| crystal | space group | case | functional | remark | result | lab value |
|---|---|---|---|---|---|---|
| double perovskite RuNiGd₂O₆ | - | - | PBE+U | - | volume 11.9 Å³/atom | - |
| OsZrBa₂O₆ | Fm-3m, no. 225 | at a pressure of 1.5 GPa | PBE | - | net moment 0.20 μB/atom | - |
| GaInSc₂S₆ | Cm, no. 8 | (001) in-plane biaxial strain of +1% | PBEsol | - | hole mass (harmonic mean over directions) 0.697 m_e; energy relative to the unstrained cell 1.005 meV/atom; mean in-plane stress, positive in tension 0.844 GPa | - |
| HgCsSb | P6₃/mmc, no. 194 | - | revPBE | - | lowest optical phonon at the zone centre (negative if imaginary) 21.62 cm⁻¹ | - |
| AgTiAl2 | P-6m2 | - | PET-OMat-S (machine-learned potential) | - | lowest optical phonon at the zone centre (negative if imaginary) 93.03 cm⁻¹ | - |
| Sn₂RbPCl₆ | P4/mmm, no. 123 | (100) in-plane biaxial strain of -2.4% | MACE-MPA-0 (machine-learned potential) | - | volume 31.5 Å³/atom | - |
| HfCaO₂S | P4/mmm, no. 123 | at a pressure of 3 GPa | RPBE | - | calculated smallest direct gap 2.709 eV | - |
| Ga₂CdO₄ | R3m, no. 160 | - | PBEsol | - | lattice constant a 5.958 Å; lattice constant c 16.30 Å; density 6.279 g/cm³; mean distance to the nearest neighbour 1.961 Å; shortest distance from Ga to its first shell of neighbours 1.846 Å; longest distance from Ga to its first shell of neighbours 2.059 Å | Ga2CdO4 (spinel, Fd-3m): density = 6.62 g/cm³ (X-ray density) |
| Co₃Cu₅ | P-6m2, no. 187 | at a pressure of 12 GPa | SevenNet-0 (machine-learned potential) | - | volume 11.8 Å³/atom | - |
| CdMg₂Cu₃As₄ | P-42m, no. 111 | - | RPBE | without LO-TO splitting | top optical phonon 267 cm-1 | - |
| Mn₂PBr | P3m1, no. 156 | - | PBE | not the ground state | density of states within about 0.2 eV of the Fermi level 0.598 states/eV per atom; mean Fermi velocity 2.180 10⁵ m/s; spin polarisation near the Fermi level -63.65 %; largest spin moment on one atom 3.755 μB | - |
| AlIn₂N₃ | Cmc2₁, no. 36 | -2.4% (100) biaxial strain, out-of-plane dimension fixed | PW91 | - | hole mass (harmonic mean over directions) 0.399 m_e; energy relative to the unstrained cell 18.57 meV/atom; mean in-plane stress, positive in tension -8.890 GPa | - |
| MoWTa₂Si₈ | Cmm2, no. 35 | (100) in-plane biaxial strain of -2% | PBE | - | lattice constant a 4.641 Å; lattice constant b 7.865 Å; lattice constant c 9.019 Å; density 8.741 g/cm³; mean distance to the nearest neighbour 2.593 Å; shortest distance from Si to its first shell of neighbours 2.577 Å | - |
| Ba2ZrPbO6 | P4/mmm | - | LDA | doubtful | hole mass (harmonic mean over directions) 1.107 m_e | - |
| CoNi₂GeAl₂ | P4mm, no. 99 | ε = +2.4% along [110], all other strain components zero | PET-OMat-S (machine-learned potential) | - | energy relative to the unstrained cell 4.906 meV/atom; uniaxial stress, positive in tension 5.234 GPa | - |
| MnBr₂ | - | 2D form | PBEsol | - | lowest optical phonon at the zone centre (negative if imaginary) 87.14 cm⁻¹ | - |
| TaSiC2 | P3m1 | - | PBE | - | volume 12.4 Å³/atom | - |
| argutite (GeO₂) | - | under uniaxial strain of -1.5% in the [001] direction | revPBE | - | calculated band gap 1.59 eV | unstrained GeO2 (rutile, P42/mnm): band gap = 4.68 eV (10 K, optical absorption) |
| Sn2SSe3 | P2/m | +1.2% biaxial strain in the (001) plane | PBE+D3(BJ) | - | mean electron mass 0.29 m_e | - |
| AlInO₃ | R-3c, no. 167 | - | PBE | - | lowest optical phonon at the zone centre (negative if imaginary) -138.6 cm⁻¹ | - |
| TiZrPb₂O₆ | Pmm2, no. 25 | - | MACE-MPA-0 (machine-learned potential) | doubtful: it relaxed to a cell whose proportions differ from the given one's by over 8% | energy of formation -2.52 eV/atom | - |
| α-Si₃N₄ | P31c, no. 159 | (0001) in-plane biaxial strain of -1% | PBE | - | volume 10.5 Å³/atom | unstrained Si3N4 (P31c): volume = 10.49 Å³/atom (diffraction) |
| ordered InSb₀.₅As₀.₅ | P-4m2, no. 115 | at a pressure of 2 GPa | PBE | - | lattice constant a 4.476 Å; lattice constant c 6.315 Å; density 5.596 g/cm³; mean distance to the nearest neighbour 2.709 Å; shortest distance from Sb to its first shell of neighbours 2.801 Å; longest distance from Sb to its first shell of neighbours 2.801 Å | - |
| half-Heusler BiNiY | - | - | PBEsol | without LO-TO splitting | top optical phonon 185 cm-1 | - |
| AlCuRuCo | I-4m2, no. 119 | - | SevenNet-l3i5 (machine-learned potential) | doubtful: it relaxed to a cell whose proportions differ from the given one's by over 8% | lowest optical phonon at the zone centre (negative if imaginary) 137.5 cm⁻¹ | - |
| CdSiN₂ | P3m1, no. 156 | - | PBE+D3 | doubtful: it includes the strain energy of another functional's geometry | energy of formation -0.22 eV/atom | - |
| Ba3Cu3SiGe2 | R32 | - | PBE | - | density of states within about 0.2 eV of the Fermi level 0.690 states/eV per atom | - |
| BiSbS₃ | R3m, no. 160 | - | PBEsol+D3 | without LO-TO splitting | top optical phonon 280 cm-1 | - |
| In₂Ag₉Au | Cmmm, no. 65 | under uniaxial strain of -0.8% in the [100] direction | r2SCAN | - | density of states within about 0.4 eV of the Fermi level 0.275 states/eV per atom; uniaxial stress, positive in tension -1.041 GPa | - |
| GaP | - | - | LDA | - | volume 20.1 Å³/atom | volume = 20.24 Å³/atom (diffraction) |
| Cr₄CaO₇ | C2/c, no. 15 | - | PBE+U | - | largest spin moment on one atom 2.970 μB | - |
| ordered Sc₀.₆Ga₀.₄N | I4/mmm, no. 139 | - | PBEsol | - | energy of formation -1.31 eV/atom | - |